Simulation summary

## hexagonal ZrPtGa in P6_3/mmc
r²SCAN results
volume: 17 A^3/atom

## monoclinic In3GaP3Bi in Cm
GGA-PBEsol results
volume: 27 A^3/atom

## SrPd2As2 in I4/mmm
r²SCAN results
volume: 20 A^3/atom

## InAl5N4Sb2 in R3
PET-OMat-S (machine-learned potential) results
volume: 18 A^3/atom

## hexagonal sodium yttrium oxide (NaYO2) in P6_3/mmc, +2% axial strain in the [11-20] direction
TM results
volume: 14 A^3/atom
lab value: unstrained NaYO2 (C2/c): volume 13.62 Å³/atom (diffraction)

## RuB in P-6m2, +2% biaxial strain in the (10-10) plane
r²SCAN results
volume: 10 A^3/atom

## spinel titanium disulfide
GGA-PBEsol results
volume: 19 A^3/atom
lab value: TiS2 (C2/m): volume 39.12 Å³/atom (diffraction)

## rhombohedral Sr2AuP in R3m
rMS-RPBEl results
volume: 34 A^3/atom

## monoclinic In2Ga2S2TeSe in Pm
PBEsol0 results
volume: 25 A^3/atom

## monoclinic Ca2Li2HfSe5 in C2/m
GGA-PBEsol results
volume: 22 A^3/atom

## HgMoO4 in C2/c, +1.2% biaxial strain in the (100) plane
r2SCAN+SOC results
volume: 14 A^3/atom
lab value: unstrained HgMoO4 (C2/c): volume 13.58 Å³/atom (diffraction)

## tetragonal HfAlC2 in P4/mmm, +2.4% axial strain in the [001] direction
PET-MAD-S 1.6 (machine-learned potential) results
volume: 11 A^3/atom

## VAu3 in P4/nmm
AM05 results
volume: 16 A^3/atom

## tetragonal Sr2PdCuN in P4/mmm
DFT-LDA results
volume: 19 A^3/atom

## tetragonal Ni3Cu in I4/mmm
r²SCAN results
volume: 11 A^3/atom

## hexagonal ScInS2 in P6_3/mmc, -1.5% equibiaxial strain in (0001)
r2SCAN+rVV10 results
volume: 22 A^3/atom

## orthorhombic W2Ag in Fmmm
PET-OMAD-S (machine-learned potential) results
volume: 16 A^3/atom

## tetragonal MgZn4Se5 in I-4
DFT-LDA results
volume: 23 A^3/atom

## monoclinic Nb6Cr in C2/m, +1% axial strain in the [100] direction
HSE results
volume: 17 A^3/atom

## Na3Nb2BiO9 in P-3m1
r²SCAN results
volume: 13 A^3/atom

## D022 VNi3 in I4/mmm
SevenNet-l3i5 (machine-learned potential) results
volume: 11 A^3/atom
lab value: volume 11.31 Å³/atom (diffraction)

## monoclinic SrTe2 in C2/c
GGA-PBEsol results
volume: 35 A^3/atom

## tetragonal dimanganese boride (Mn2B) in I4/mcm
r²SCAN results
volume: 9 A^3/atom
lab value: volume 9.29 Å³/atom (diffraction)

## tetragonal Mg2SeTe in I-42d, +2.4% equibiaxial strain in (001)
vdW-DF-cx results
volume: 31 A^3/atom

## Pt4GaGe in P4/mmm
GGA-PBEsol results
volume: 16 A^3/atom

## orthorhombic Al5As3O3 in Pmm2
HSE results
volume: 19 A^3/atom

## orthorhombic Ba2Ir2RhAuB4 in C222
PET-OMat-S (machine-learned potential) results
volume: 18 A^3/atom

## α-PbBiVO5, -0.5% axial strain in the [001] direction
GGA-PBEsol results
volume: 16 A^3/atom

## CoNbO3 in R-3
r2SCAN+rVV10 results
remark: not the ground state
volume: 11 A^3/atom

## tetragonal CoRh2Pt in I-4m2
HSEsol results
volume: 13 A^3/atom

## monoclinic Cd3Zn3Se2Te4 in Cm
MACE-MPA-0 (machine-learned potential) results
volume: 31 A^3/atom

## hexagonal Ti6HfAl in P-6m2
rev-vdW-DF2 results
volume: 17 A^3/atom